DFT results

Q: What does PBEsol give for the (001) rock-salt scandium mononitride surface in Fm-3m (slab thickness = 6.8 Å)?
A: The electron affinity χ is 3.47 eV.

Q: What does r²SCAN+D3(BJ) give for a (100) film of MgSiO3 (about 12 Å thick (on the ordered crystal's own axes), with Se for the outermost O)?
A: The electron affinity χ is 2.92 eV.

Q: What does r²SCAN+D3(BJ) give for a sheet of monoclinic Sn2Pt2S7Se in Cm (2-layer slab) (remark: doubtful)?
A: The electron affinity χ is 5.05 eV.

Task: estimate the PBEsol result for the point defect N_C (next to 4 Nb and 2 Ta) in tetragonal Ta2NbC3 in I4/mmm (1 out of 15).
Answer: energy of substitution -1.12 eV

Q: What does revPBE give for the (110) tetragonal Zr2PdZn surface in P4/mmm (slab thickness = 9.5 Å)?
A: The near-Fermi-level density of states (DOS, window half-width ≈ 0.2 eV) is 1.239 states/eV per atom.

Task: estimate the PET-OMAD-S (machine-learned potential) result for Ag3Sn in Pmmn.
Answer: volume per atom 18.1 Å3/atom
Experiment gives Ag3Sn (Pmmn) a volume of 18.49 Å³/atom (diffraction).

Task: estimate the r²SCAN result for the (100) facet of monoclinic MgGeO3 (magnesium metagermanate) in C2/m (slab thickness = 6.2 Å).
Answer: ionization potential (IP) 8.28 eV

Q: What does PET-OMat-S+D3(BJ) (machine-learned potential) give for the neutral point defect V_Bi (site 3 of 3) in monoclinic Bi3SbTe6 in Cm (30-site supercell, all Δμ = 0 relative to the elemental phases)?
A: The E_f is 2.00 eV.